First-principles data

Within GGA-PBEsol, TaMoCSi (R3m, No. 160) (+0.8% biaxial strain in the (0001) plane) is found to have an average volume per atom of 13.4 Å³/atom.

Bi4S3Te3 (R3m, No. 160) (+1% uniaxial strain along [1-100]) was studied in PBE+D3(BJ), where its average volume per atom equals 29.3 Å³/atom.

In3Ga2AlP6 (P3m1, No. 156) was studied in GFN1-xTB (tight binding), where its average volume per atom equals 24.0 Å³/atom.

Co2NiCu2Al5 (P4mm, No. 99) (-1.5% biaxial strain in the (001) plane) was studied in SevenNet-l3i5 (machine-learned potential), where its average volume per atom equals 12.5 Å³/atom.

Within GGA-PBEsol, CeAuSn (P63mc) (+1% uniaxial strain along [0001]) is found to have an average volume per atom of 24.1 Å³/atom. Measurements on unstrained CeAuSn (P63mc) find a volume of 24.89 Å³/atom (diffraction).

PdSi (Pm-3m, No. 221) was studied in GGA-PBE, where its average volume per atom equals 14.4 Å³/atom. Measurements on PdSi (Pnma) find a volume of 14.65 Å³/atom (diffraction).

Within PET-MAD-S 1.6 (machine-learned potential), NiSi2 (Fm-3m, No. 225) is found to have an average volume per atom of 12.9 Å³/atom. In the lab, it shows a volume of 13.17 Å³/atom (diffraction).

Within PBE+D3(BJ), TaPt3S2Se6 (Pm, No. 6) (+1% biaxial strain in the (010) plane) is found to have an average volume per atom of 20.6 Å³/atom.

RbNiCl3 (P63/mmc, No. 194) (-2.25% biaxial strain in the (0001) plane) was studied in SevenNet-l3i5 (machine-learned potential), where its average volume per atom equals 24.9 Å³/atom. In experiments on unstrained RbNiCl3 (P63/mmc), the volume is 24.74 Å³/atom (diffraction).

Within GGA-PBEsol, Zn2SiGeP4 (Pc, No. 7) (+3.6% biaxial strain in the (010) plane) is found to have an average volume per atom of 20.2 Å³/atom.

CuMgO2 (P4/mmm) was studied in GGA-PBE, where its average volume per atom equals 9.6 Å³/atom.

orthorhombic NiGe (Pnma) (+2% uniaxial strain along [010]) was studied in PET-OMAD-S (machine-learned potential), where its average volume per atom equals 13.1 Å³/atom. Experimentally, unstrained NiGe (Pnma) has a volume of 13.40 Å³/atom (diffraction).

CaSrHfSnO6 (Pmmm, No. 47) was studied in MACE-MPA-0 (machine-learned potential), where its average volume per atom equals 13.8 Å³/atom.

SnSi3 (P-4m2) was studied in GFN1-xTB (tight binding), where its average volume per atom equals 24.1 Å³/atom.

Within PBE+D3(BJ), ScIn2Bi2As (P-6m2) is found to have an average volume per atom of 34.7 Å³/atom.

Within GGA-PBE, Sc2InGaO6 (P-3m1, No. 164) is found to have an average volume per atom of 12.5 Å³/atom.